PBE0 predicts that Na2La2SbCl5 [I4/mmm, no. 139] has a computed E_g of 1.13 eV. hybrid DFT (HSE06) gives Zr2Al3 [Fdd2, no. 43] a computed E_g of 0.00 eV. PET-OMat-S (machine-learned potential) gives Ga5NAs3Bi [R3m, no. 160] a ΔE_f of -0.04 eV/atom. DFT (r2SCAN) gives Sr2GeF8 [C2/m, no. 12] (remark: doubtful) a reciprocal of the direction-averaged inverse hole effective mass of 2.688 m_e. EAM (force field) gives FeCoNi5 [R3m, no. 160] an elastic modulus C44 of 62.28 GPa, a Poisson's ratio (Voigt–Reuss–Hill average) of 0.312, a polycrystalline longitudinal sound velocity of 5.491 km/s, a polycrystalline transverse sound velocity of 2.870 km/s and a Debye temperature from elastic constants of 429.5 K. MACE-MPA-0 (machine-learned potential) gives AcInOS2 [P4/nmm] a ΔE_f of -1.88 eV/atom. DFT-PBEsol predicts that Pb3SnZnTe5 [R3m, no. 160] has a D_calc of 7.831 g/cm^3, a mean nearest-neighbor separation of 3.094 Å, an a-axis length of 4.420 Å, a cell length c of 54.29 Å and a ⟨d_NN⟩ (Zn site, 6-fold coordination) of 2.936 Å. DFT (LDA) predicts that Ru4CuGa5 [P4/mmm, no. 123] has an electronic DOS in a window of about ±0.2 eV centered on the Fermi energy of 0.641 states/eV per atom. DFT-PBEsol predicts that BaSb4 [P2_1/c, no. 14] has a D_calc of 5.237 g/cm^3, a mean nearest-neighbor separation of 2.918 Å, an a-axis length of 6.606 Å, a lattice constant b of 5.967 Å, a cell length c of 10.05 Å and a lattice parameter β (conventional cell) of 91.64 °. hybrid DFT (HSE06) predicts that Cd4Zn2S3Te3 [Cm, no. 8] has an atomic volume of 28.0 Å^3/atom. rev-vdW-DF2 gives CSe2 [Pa-3] an elastic modulus C44 of 4.06 GPa and a Poisson's ratio (Voigt–Reuss–Hill average) of 0.296. DFT (r2SCAN) predicts that Zn6TiO8 [Fm-3m, no. 225] has a ΔE_f of -1.87 eV/atom. hybrid DFT (HSE06) gives Al7PAs2Sb4 [R3m, no. 160] (P = 6 GPa) an a-axis length of 4.078 Å, a cell length c of 70.31 Å, a D_calc of 4.215 g/cm^3, a mean nearest-neighbor separation of 2.461 Å, a shortest bond length from Al to its first coordination sphere of 2.322 Å and a first-shell Al bond distance (max.) of 2.595 Å. rVV10 gives C7H6Cl4N2O2 [Cc, no. 9] a reciprocal of the direction-averaged inverse hole effective mass of 5.203 m_e. DFT (r2SCAN) gives VZnBi [I4/mmm, no. 139] an atomic volume of 19.1 Å^3/atom. DFT (LDA) predicts that Pt2PdNi4 [C2/m] (spins ferromagnetic) has an electronic DOS in a window of about ±0.4 eV centered on the Fermi energy of 1.586 states/eV per atom, a spin polarisation in the vicinity of the Fermi level of -42.35 % and a largest atomic spin magnetic moment of 0.716 Bohr magnetons. DFT (LDA) gives V2WSi6 [C222] (+2% uniaxial strain along [001], other dimensions held) an electronic DOS in a window of about ±0.2 eV centered on the Fermi energy of 0.514 states/eV per atom. When BiOF (P4/nmm) is measured, the optical gap is 3.67 eV (from a Tauc plot for an indirect gap, at an unstated temperature, by diffuse reflectance, on a powder). hybrid DFT (HSE06) predicts that BiOF [R-3m] has a computed E_g of 4.40 eV. PET-OMat-S (machine-learned potential) predicts that Cs2RuCl5Br [I4mm] (-0.75% uniaxial strain along [100]) has a total energy per atom referenced to zero strain of 0.077 meV/atom and a tension-positive uniaxial stress of -0.112 GPa. DFT-PBEsol gives Pb2STe [P4/mmm, no. 123] a ΔE_f of -0.37 eV/atom. DFT-PBEsol predicts that Fe5Al3 [Cmmm, no. 65] (uniaxial [001] strain of +0.75%) has an electronic DOS in a window of about ±0.2 eV centered on the Fermi energy of 0.975 states/eV per atom, a spin polarisation in the vicinity of the Fermi level of -31.74 %, a largest atomic spin magnetic moment of 2.015 Bohr magnetons, a total energy per atom referenced to zero strain of 0.616 meV/atom and a tension-positive uniaxial stress of 2.351 GPa. LAK gives NbSi [Cmmm] a ΔE_f of -0.29 eV/atom. hybrid DFT (HSE06) predicts that Ag4SiGeS6 [P1, no. 1] (uniaxial [100] strain of +2%) has a computed E_g of 1.91 eV. DFT (LDA) gives Ge4SiC [P3m1, no. 156] a computed E_g of 0.00 eV.